First-principles data

ordered MnHf0.5Ti0.5O3 in R3 by SevenNet-0 (machine-learned potential) => C44 37.21 GPa, isotropic Poisson ratio (VRH) 0.351, polycrystalline P-wave velocity 5.827 km s⁻¹, polycrystalline shear wave velocity 2.792 km s⁻¹, θD^el 409.5 K
PdCo7Fe8 in P4/mmm by EAM (force field) => C44 122.4 GPa, isotropic Poisson ratio (VRH) 0.345, polycrystalline P-wave velocity 5.574 km s⁻¹, polycrystalline shear wave velocity 2.714 km s⁻¹, θD^el 401.2 K
ordered HgTe0.5S0.5 in R-3m, in the Pb2TeS lattice by PBE => C44 -1.75 GPa
Co3Pt3Fe2 in P-4m2 by PET-OMat-S (machine-learned potential) => C44 122.1 GPa, isotropic Poisson ratio (VRH) -0.188, polycrystalline P-wave velocity 3.265 km s⁻¹, polycrystalline shear wave velocity 2.485 km s⁻¹, θD^el 337.4 K
TeO2 in P42/mnm by PBE => C44 48.45 GPa, isotropic Poisson ratio (VRH) 0.347 [observed: TeO2 (tetragonal, P41212): Poisson's ratio = 0.314 (298 K, Hill average from single-crystal constants, ultrasonic pulse)]
NbHfC2 in P4/mmm by PET-OMAD-S (machine-learned potential) => C44 123.4 GPa, isotropic Poisson ratio (VRH) 0.239, polycrystalline P-wave velocity 6.639 km s⁻¹, polycrystalline shear wave velocity 3.885 km s⁻¹, θD^el 567.1 K
NiCoCu in I4mm by SevenNet-l3i5 (machine-learned potential) => C44 120.4 GPa, isotropic Poisson ratio (VRH) 0.321, polycrystalline P-wave velocity 5.766 km s⁻¹, polycrystalline shear wave velocity 2.960 km s⁻¹, θD^el 442.0 K
AlScO3 in R3c by MACE-MPA-0+D3(BJ) (machine-learned potential) => C44 105.7 GPa, isotropic Poisson ratio (VRH) 0.259, polycrystalline P-wave velocity 8.916 km s⁻¹, polycrystalline shear wave velocity 5.085 km s⁻¹, θD^el 786.5 K [observed: AlScO3 (Pnma): longitudinal speed of sound = 9.25 km/s (polycrystal, bulk density 4.15 g/cm3); AlScO3 (perovskite, Pnma): transverse speed of sound = 5.72 km/s (isotropic aggregate value)]
BaSrNb2O6 in P4/mmm by LDA => C44 77.34 GPa, isotropic Poisson ratio (VRH) 0.284, polycrystalline P-wave velocity 7.296 km s⁻¹, polycrystalline shear wave velocity 4.006 km s⁻¹, θD^el 565.8 K
cubic PbCsCl3, external pressure of 2 GPa by PBE => C44 4.91 GPa, isotropic Poisson ratio (VRH) 0.342, polycrystalline P-wave velocity 3.260 km s⁻¹, polycrystalline shear wave velocity 1.599 km s⁻¹, θD^el 163.8 K [observed: PbCsCl3 (Pm-3m) at ambient pressure: C44 = 5.04 GPa (by ultrasound); PbCsCl3 (cubic perovskite, Pm-3m) at ambient pressure: Poisson's ratio = 0.373 (single crystal, 323 K, isotropic Hill average from single-crystal elastic constants, ultrasonic pulse), longitudinal speed of sound = 2.594 km/s (323 K, isotropic Hill average from single-crystal constants, pulse ultrasonic elastic constants), transverse speed of sound = 1.166 km/s (single crystal, 323 K, isotropic Hill average from single-crystal elastic constants, ultrasonic pulse), Debye temperature = 119 K (single crystal, 323 K, from elastic constants, isotropic Hill average from single-crystal elastic constants, ultrasonic pulse)]
scheelite-type ReNaO4, in the AgReO4 lattice by SevenNet-l3i5 (machine-learned potential) => C44 8.90 GPa, isotropic Poisson ratio (VRH) 0.334, polycrystalline P-wave velocity 2.511 km s⁻¹, polycrystalline shear wave velocity 1.252 km s⁻¹, θD^el 169.1 K
Al4Ga2PAs5 in P3m1 by GFN1-xTB (tight binding) => C44 24.47 GPa, isotropic Poisson ratio (VRH) 0.295, Vickers hardness (empirical model) 4.624 GPa, polycrystalline P-wave velocity 5.094 km s⁻¹, polycrystalline shear wave velocity 2.748 km s⁻¹, θD^el 324.5 K
delta′-NbN in P63/mmc by PET-OMat-S (machine-learned potential) => C44 178.0 GPa, isotropic Poisson ratio (VRH) 0.270, polycrystalline P-wave velocity 8.300 km s⁻¹, polycrystalline shear wave velocity 4.660 km s⁻¹, θD^el 695.7 K [observed: NbN (hexagonal epsilon-NbN, P63/mmc): Poisson's ratio = 0.272 (ceramic, 300 K, ultrasonic interferometry), longitudinal speed of sound = 8.77 km/s (ceramic, 300 K, ultrasonic interferometry), transverse speed of sound = 4.91 km/s (ceramic, 300 K, ultrasonic interferometry), Debye temperature = 738 K (ceramic, 300 K, from elastic constants, ultrasonic interferometry)]
A-type La2O3 by PET-OMat-S (machine-learned potential) => C44 54.99 GPa, isotropic Poisson ratio (VRH) 0.356, polycrystalline P-wave velocity 4.979 km s⁻¹, polycrystalline shear wave velocity 2.355 km s⁻¹, θD^el 309.4 K [observed: Debye temperature = 433 K]
CuAl in R-3m by SevenNet-0 (machine-learned potential) => C44 41.70 GPa, isotropic Poisson ratio (VRH) 0.369, polycrystalline P-wave velocity 5.250 km s⁻¹, polycrystalline shear wave velocity 2.393 km s⁻¹, θD^el 335.4 K
face-centered cubic Ir by PBEsol => C44 280.0 GPa [observed: C44 = 256 GPa (single crystal, 300 K)]
In5N2Sb3 in I-4m2 by SevenNet-0 (machine-learned potential) (remark: doubtful: it relaxed to a cell whose proportions differ from the given one's by over 8%) => C44 4.16 GPa, isotropic Poisson ratio (VRH) 0.468, polycrystalline P-wave velocity 3.172 km s⁻¹, polycrystalline shear wave velocity 0.776 km s⁻¹, θD^el 88.08 K
ordered Cd0.75Hg0.25Se0.5Te0.5 in P3m1 by SevenNet-l3i5+D3(BJ) (machine-learned potential) => C44 9.46 GPa, isotropic Poisson ratio (VRH) 0.389, polycrystalline P-wave velocity 2.979 km s⁻¹, polycrystalline shear wave velocity 1.272 km s⁻¹, θD^el 135.0 K
MnK6O4 in P63mc by PET-OMat-S (machine-learned potential) => C44 14.30 GPa, isotropic Poisson ratio (VRH) 0.277, polycrystalline P-wave velocity 4.387 km s⁻¹, polycrystalline shear wave velocity 2.437 km s⁻¹, θD^el 298.3 K
MoTaCSi in R3m by PET-MAD-S 1.6 (machine-learned potential) => C44 107.1 GPa, isotropic Poisson ratio (VRH) 0.312, polycrystalline P-wave velocity 5.783 km s⁻¹, polycrystalline shear wave velocity 3.023 km s⁻¹, θD^el 424.6 K
face-centered cubic Au by PBE => C44 29.34 GPa, isotropic Poisson ratio (VRH) 0.433, polycrystalline P-wave velocity 3.081 km s⁻¹, polycrystalline shear wave velocity 1.061 km s⁻¹, θD^el 137.4 K [observed: C44 = 42 GPa (fcc), Poisson's ratio = 0.44 (293 K), longitudinal speed of sound = 3280 m/s, transverse speed of sound = 1.2 km/s (polycrystal, 295 K), Debye temperature = 175 K (resistivity, electrical conductivity)]
SnPb4Te5 in I4/mmm by PET-OMAD-S (machine-learned potential) => C44 8.57 GPa, isotropic Poisson ratio (VRH) 0.287, polycrystalline P-wave velocity 2.934 km s⁻¹, polycrystalline shear wave velocity 1.603 km s⁻¹, θD^el 166.0 K
PbLi6O5 in I4mm by MACE-MPA-0 (machine-learned potential) => C44 32.09 GPa, isotropic Poisson ratio (VRH) 0.282, polycrystalline P-wave velocity 5.698 km s⁻¹, polycrystalline shear wave velocity 3.142 km s⁻¹, θD^el 477.2 K
GeSi2 in P3m1 by CHGNet 0.3.0 (machine-learned potential) => C44 5.01 GPa, isotropic Poisson ratio (VRH) 0.417, Vickers hardness (empirical model) 1.644 GPa, polycrystalline P-wave velocity 4.807 km s⁻¹, polycrystalline shear wave velocity 1.810 km s⁻¹, θD^el 220.1 K
AlCoAgTi in P4mm by MACE-MPA-0 (machine-learned potential) => C44 68.29 GPa, isotropic Poisson ratio (VRH) 0.311, polycrystalline P-wave velocity 5.326 km s⁻¹, polycrystalline shear wave velocity 2.787 km s⁻¹, θD^el 379.5 K
Co3PtSi4 in R3 by GFN1-xTB (tight binding) => C44 58.07 GPa
wurtzite CdSe by SevenNet-0 (machine-learned potential) => C44 11.06 GPa, isotropic Poisson ratio (VRH) 0.373, polycrystalline P-wave velocity 3.388 km s⁻¹, polycrystalline shear wave velocity 1.526 km s⁻¹, θD^el 164.9 K [observed: C44 = 13.15 GPa (single crystal, 300 K), Poisson's ratio = 0.38 (polycrystal, 295 K, from pulse-echo speeds of sound), longitudinal speed of sound = 3.63 km/s, transverse speed of sound = 1.54 km/s (300 K), Debye temperature = 180 K]
CoMnPI in P3m1 by PET-OMat-S (machine-learned potential) => C44 6.15 GPa, isotropic Poisson ratio (VRH) 0.328, polycrystalline P-wave velocity 3.007 km s⁻¹, polycrystalline shear wave velocity 1.522 km s⁻¹, θD^el 193.8 K
GaIn4N2As3 in R3m by PET-MAD-S 1.6 (machine-learned potential) => C44 27.27 GPa
ZnCdMgTe3 in P3m1 by MACE-MPA-0+D3(BJ) (machine-learned potential) => C44 10.97 GPa, isotropic Poisson ratio (VRH) 0.362, polycrystalline P-wave velocity 3.525 km s⁻¹, polycrystalline shear wave velocity 1.639 km s⁻¹, θD^el 172.7 K
Sc3In2GaN6 in P3m1 by PET-OMAD-S (machine-learned potential) => C44 99.62 GPa, isotropic Poisson ratio (VRH) 0.253, polycrystalline P-wave velocity 7.317 km s⁻¹, polycrystalline shear wave velocity 4.209 km s⁻¹, θD^el 619.5 K
RuNi2Cu2 in I4/mmm by PET-OMat-S (machine-learned potential) => C44 99.39 GPa, isotropic Poisson ratio (VRH) 0.343, polycrystalline P-wave velocity 5.343 km s⁻¹, polycrystalline shear wave velocity 2.610 km s⁻¹, θD^el 382.4 K